First-principles data

crystal & space group & system & theory & remark & ionisation energy [eV] & experiment \\
\hline
α-lithium aluminate(11-20) surface & R-3m & thickness t = 4.2 Å & HSE06@PBE & - & 6.54 & - \\
rock salt lead telluride(001) surface & Fm-3m & thickness t = 6.6 Å & PBE & - & 4.56 & PbTe (Fm-3m): ionisation energy = 5 eV (sum of gap and electron affinity) \\
3R-tungsten disulfide & R3m & 2D slab, 2 monolayers & rev-vdW-DF2 & doubtful & 5.43 & WS2 (R3m): ionisation energy = 5.74 eV (film, 1 layer) \\
BaCdAsF & P4/nmm & (100) surface, 8.8 Å film & r2SCAN & - & 3.59 & - \\
ordered SnS₀.₅Se₀.₅ & Pmc2₁ & 2D slab, 2 monolayers & rev-vdW-DF2 & doubtful & 4.64 & - \\
K2S & Fm-3m & (111) surface, 4.2 Å film & HSE06@PBE & - & 3.84 & - \\
zinc blende cadmium telluride(110) surface & F-43m & thickness t = 4.7 Å & HSE06 & - & 5.92 & ionisation energy = 5.8 eV ((110) face) \\
Al₅GaTe₃Se₃ & - & 2D slab & rSCAN & doubtful & 5.66 & - \\
ordered GaAs₀.₆Sb₀.₄(010) surface & Cm & thickness t = 8.4 Å & PBE+D3(BJ) & - & 4.70 & - \\
indium monosulfide (InS) & P6₃/mmc & 2D slab, 1L & HSE06@PBE & - & 6.87 & - \\
ordered AlP₀.₅As₀.₅(11-20) surface & P3m1 & thickness t = 9.8 Å & HSE06@PBE & - & 5.98 & - \\
ordered W₀.₅Mo₀.₅S₂ & Pmmn & 2D slab, 1L & PBE+D3(BJ) & - & 5.81 & - \\